Simulation summary

Calculations on A15 Nb3Al (space group Pm-3n) with DFT (r2SCAN) yield a bulk modulus of 168 GPa. Measurements on it find a bulk modulus of 177 GPa (powder).

Calculations on Ti5TaC5 (space group C2/m) with DFT (r2SCAN) yield a bulk modulus of 240 GPa.

With DFT (r2SCAN), we obtain for Hf2Ti3Co2Pd13 (space group P4/mmm) a bulk modulus of 191 GPa.

With DFT (r2SCAN), we obtain for Ba6SrBr14 (space group R-3) a bulk modulus of 27 GPa.

With DFT (r2SCAN), we obtain for Mn2Ga2AlSi (space group Pmm2) a bulk modulus of 76 GPa.

Calculations on CuNiGaS3 (space group C2221) with DFT (r2SCAN) yield a bulk modulus of 82 GPa.

With r2SCAN+rVV10, we obtain for SrMg2O3 (space group Immm) a bulk modulus of 126 GPa.

Calculations on wurtzite-derived manganese germanium nitride with DFT (r2SCAN) yield a bulk modulus of 167 GPa.

With r2SCAN+U, we obtain for CaCu3TiTc3O12 (space group R-3) a bulk modulus of 228 GPa.

Calculations on Zn5Co2O8 (space group R3m) with r2SCAN+U yield a bulk modulus of 163 GPa.

Calculations on YCrO3 (yttrium chromite) (space group R3c) with r2SCAN+U yield a bulk modulus of 159 GPa. As measured, YCrO3 (GdFeO3-type perovskite, Pnma) has a bulk modulus of 208 GPa (isothermal, from high-pressure compression).

With r2SCAN+rVV10, we obtain for ordered ReBr0.5Cl3.5 (space group P2/c) a bulk modulus of 17 GPa.

With DFT (r2SCAN), we obtain for CoBe4Ga (space group F-43m) a bulk modulus of 161 GPa.

Calculations on Ti3CrCo4Si4 (space group Pm) with DFT (PBEsol) yield a bulk modulus of 200 GPa.

Calculations on Hf2TeSe (space group P-6m2) with DFT (r2SCAN) yield a bulk modulus of 121 GPa.

With DFT (r2SCAN), we obtain for Fe3PdN (space group Pm-3m) a bulk modulus of 206 GPa.